Q: What does r²SCAN give for Al3B2As5 (space group #44) ((100) biaxial strain, ε = +1.5%)?
A: The calculated lowest direct bandgap is 1.160 eV.

Task: estimate the DD-r2SCANH result for C3BrN (space group #11).
Answer: calculated lowest direct bandgap 6.519 eV

Q: What does DSH give for MgSiO3 post-perovskite (space group #63)?
A: The calculated lowest direct bandgap is 8.665 eV.
Experiment gives MgSiO3 (enstatite, Pbca) a band gap of 8.8 eV (300 K, normal-incidence specular reflectance).

Q: What does HSE06 give for Co2NiSi3P6 (space group #5) (remark: doubtful)?
A: The calculated lowest direct bandgap is 0.560 eV.

Task: estimate the GW (G₀W₀@PBE) result for ordered Sc0.75In0.25N (space group #139) (P = 3 GPa).
Answer: calculated lowest direct bandgap 1.725 eV

Task: estimate the TASK result for BaBi2O4 (space group #12) ((100) biaxial strain, ε = +2.4%).
Answer: calculated lowest direct bandgap 3.899 eV

Task: estimate the HSE06 result for PbGe4S2Se3 (space group #160).
Answer: calculated lowest direct bandgap 0.783 eV

Task: estimate the r²SCAN result for Rb2PbSe2O8 (space group #166).
Answer: calculated lowest direct bandgap 4.733 eV

Q: What does B3LYP give for Hg2Zn5S4Se3 (space group R3m)?
A: The calculated lowest direct bandgap is 1.020 eV.

Task: estimate the DD-RSH-CAM result for LaScSe3 (space group Pnma).
Answer: calculated lowest direct bandgap 2.618 eV

Task: estimate the r2SCAN+rVV10 result for ordered Mg0.5Zn0.5S0.25Te0.75 (space group #6).
Answer: calculated lowest direct bandgap 1.050 eV

Task: estimate the sX-LDA result for ordered Cs0.2K0.8H (space group #12) (-1.5% biaxial strain in (001), no Poisson relaxation).
Answer: calculated lowest direct bandgap 3.273 eV

Q: What does HISS give for ordered In0.2Ga0.6Al0.2Sb (space group #160)?
A: The calculated lowest direct bandgap is 0.702 eV.

Task: estimate the mBEEF result for CaPbSn2Te4 (space group #10).
Answer: calculated lowest direct bandgap 0.632 eV

Q: What does HISS+SOC give for HfSiO4 (space group #125)?
A: The calculated lowest direct bandgap is 6.714 eV.

Task: estimate the LDA result for CaPb2SnTe4 (space group #10) (+1.2% strain applied along the [001] axis).
Answer: calculated lowest direct bandgap 0.593 eV

Task: estimate the r2SCANh result for BaHfN2 (space group #129).
Answer: calculated lowest direct bandgap 2.345 eV
In experiments on it, the smallest direct gap is 2.18 eV (298 K, diffuse reflectance).

Task: estimate the HSE06 result for KScO2 (space group #194) (at the lattice parameters of RbScO2).
Answer: calculated lowest direct bandgap 5.369 eV

Task: estimate the GW (G₀W₀@r2SCAN) result for Pb4CdSTe4 (space group #166) ((0001) biaxial strain, ε = +0.8%).
Answer: calculated lowest direct bandgap 1.018 eV

Task: estimate the HSEsol result for Ba4BiTe2Br (space group #139) (at the lattice parameters of Sr4BiTe2Br).
Answer: calculated lowest direct bandgap 0.377 eV

Q: What does MVS give for RbKPdBr4 (space group #47) (+3.38% shear deformation between [001] and [100])?
A: The calculated lowest direct bandgap is 1.405 eV.

Q: What does HISS give for Sn5GeAs6 (space group #8)?
A: The calculated lowest direct bandgap is 0.754 eV.

Task: estimate the HSE06 result for In5GaP5Sb (space group Pmm2).
Answer: calculated lowest direct bandgap 0.749 eV

Task: estimate the DD-r2SCANH+SOC result for CsSrF3 (space group #161) (at the lattice parameters of CsBaF3).
Answer: calculated lowest direct bandgap 11.26 eV

Q: What does rSCAN give for cubic Mg2Si ((110) biaxial strain, ε = +1.5%)?
A: The calculated lowest direct bandgap is 2.211 eV.
When unstrained Mg2Si (Fm-3m) is measured, the smallest direct gap is 2.17 eV (roughly, at 77 K, by reflectivity).

Q: What does HSEsol give for SrSnS2 (space group #8)?
A: The calculated lowest direct bandgap is 0.813 eV.

Task: estimate the PBEsol result for CsNaCdSe2 (space group #119) (at the lattice parameters of CsNaCdS2).
Answer: calculated lowest direct bandgap 1.354 eV

Q: What does HSE06+D3(BJ) give for HRhSe2 (space group #31) (at the lattice parameters of HRhS2)?
A: The calculated lowest direct bandgap is 0.752 eV.

Task: estimate the vdW-DF-cx result for ZnCN2 (space group #166) ((11-20) biaxial strain, ε = -0.8%).
Answer: calculated lowest direct bandgap 3.534 eV

Q: What does PBEsol give for rhombohedral BaBiO3 (space group #148) (+0.8% strain applied along the [0001] axis) (remark: doubtful: the gap is so narrow that the bands may be crossed or inverted)?
A: The calculated lowest direct bandgap is 0.957 eV.

Q: What does HSE06 give for TiOs2Ge (space group #225) (remark: doubtful)?
A: The calculated lowest direct bandgap is 0.743 eV.

Task: estimate the HSE06+D3 result for SO2 (space group #4).
Answer: calculated lowest direct bandgap 4.938 eV